First-principles data

CdCa3Se4 (space group I4/mmm, no. 139), (1 0 0) surface by r2SCAN+rVV10 → surface energy 0.53 J/m2
AuGa31As8P24 (space group R3m), (13-41) surface by r²SCAN → surface energy 1.08 J/m2
Mn2MgP2 (space group P-3m1, no. 164) by r²SCAN → formation energy -0.66 eV/atom
Al7Ga6MoSb6As7Cl (space group R3, no. 146) by r2SCAN+rVV10 → net magnetic moment 0.00 μB/atom
La2TeO6 (space group P212121) by PBEsol → formation energy -2.58 eV/atom
KTe4 (space group P21/c) by r2SCAN+rVV10 → volume 37.5 Å³/atom
Sn8Al15SbO32 (space group P1, no. 1) by r2SCANh → calculated band gap with spin-orbit coupling 3.73 eV, density 4.13 g/cm³, energy above competing phases 142 meV/atom
α-lithium boron nitride by r²SCAN → formation energy -0.96 eV/atom; vs measured: formation enthalpy = -534.5 kJ/mol (high-temperature oxide melt drop solution calorimetry)
Os2HfSc (space group Fm-3m, no. 225), (2 1 0) surface by PBEsol → work function 4.07 eV
InSc2Au2AgO6 (space group C2/m, no. 12) by G0W0 with spin-orbit coupling → calculated band gap 3.00 eV
Sc2Te3 (scandium(III) telluride) (space group Fddd, no. 70) by r2SCAN+rVV10 → mean surface energy of the equilibrium shape 0.52 J/m², share of the equilibrium shape on its main form of face 43 %, flatness of the equilibrium shape 1.16, elongation of the equilibrium shape 1.05, sphericity of the equilibrium shape 0.86, formation energy of a 5 nm particle -1.307 eV per atom
Zr2Rb3I7 (space group Amm2, no. 38) by r2SCAN+rVV10 → formation energy -1.28 eV/atom
HfTiO4 (hafnium titanate) (space group C2/m, no. 12) by HSE06 → calculated least direct gap 4.60 eV
AgBaO2 (space group Pnma, no. 62) by r²SCAN → formation energy -1.56 eV/atom
BaIr2In9 (space group P6/mmm) by r²SCAN → shear modulus 35 GPa, Young's modulus 90 GPa
HfSiO4 (space group I41/amd), (100) surface by r²SCAN → ionization energy 7.79 eV
Au2FeMn (space group I4/mmm, no. 139) by r²SCAN → largest atomic moment 4.16 μB, magnetisation 0.00 T, size of the spin polarisation at Fermi level 0.00 %, lead of parallel spins over the best other order -62 meV per magnetic atom
Ag2MgGeSe4 (space group I-4) by HSEsol → formation energy -0.56 eV/atom
Co5Ge (space group Cmme), (203) surface by r²SCAN → surface energy 1.90 J/m2
In8Au8Hf7Sc (space group F-43m, no. 216) by r²SCAN → bulk modulus 121 GPa
N3H12KSn4F12 (space group P1, no. 1), (1 0 0) surface by r²SCAN → surface energy 0.16 J/m2
Mo3Mn2Ba3Cs2O20 (space group I-4, no. 82) by r²SCAN → net magnetic moment 0.00 μB/atom
CrCl2F (space group Immm, no. 71) by r2SCAN+U+rVV10 → formation energy -1.95 eV/atom
Ti4As3 (space group I-43d, no. 220), (3 1 0) surface by r²SCAN → surface energy 1.32 J/m2